First-principles data

DFT-PBEsol run on Cu3Sn (space group P63/mmc) finished: mean atomic volume = 13.8 Å³/atom [expt.: Cu3Sn (Cmcm): volume = 14.28 Å³/atom (293 K, diffraction)]
PET-OMAD-S (machine-learned potential) run on alpha-Hf finished: mean atomic volume = 21.7 Å³/atom [expt.: volume = 22.38 Å³/atom (diffraction)]
PET-OMat-S+D3(BJ) (machine-learned potential) run on rhombohedral B₂AsSb (space group #160), under uniaxial strain of +3% in the [0001] direction finished: mean atomic volume = 16.1 Å³/atom
DFT-PBE run on cubic LaB₆ (space group #221) finished: mean atomic volume = 10.2 Å³/atom [expt.: volume = 10.26 Å³/atom (diffraction)]
PET-OMAD-S (machine-learned potential) run on Pt2Si3 (space group P-3m1) finished: mean atomic volume = 15.8 Å³/atom
r2SCAN+D3(BJ) run on trigonal Al₂GaP₃ (space group #156) finished: mean atomic volume = 20.2 Å³/atom
PET-OMAD-S (machine-learned potential) run on orthorhombic Ti₂ZrC₃ (space group #71) finished: mean atomic volume = 10.9 Å³/atom
WC run on zinc-blende ZnS, at 4.5 GPa finished: mean atomic volume = 18.2 Å³/atom [expt.: ZnS (F-43m) at ambient pressure: volume = 19.09 Å³/atom (diffraction)]
PW91 run on Na (space group Im-3m), at 8 GPa finished: mean atomic volume = 23.5 Å³/atom [expt.: Na (Im-3m) at ambient pressure: volume = 39.49 Å³/atom (293 K, diffraction)]
DFT-PBEsol run on rock-salt SnP finished: mean atomic volume = 21.0 Å³/atom
r2SCAN+D4 run on trigonal SiC (space group #156), biaxially strained by +0.75% in the (0001) plane finished: mean atomic volume = 10.8 Å³/atom [expt.: unstrained SiC (R3m): volume = 10.33 Å³/atom (diffraction)]
DFT-PBEsol run on B3 ZnO, at 12 GPa finished: mean atomic volume = 11.0 Å³/atom [expt.: ZnO (P63mc) at ambient pressure: volume = 11.90 Å³/atom (293 K, diffraction)]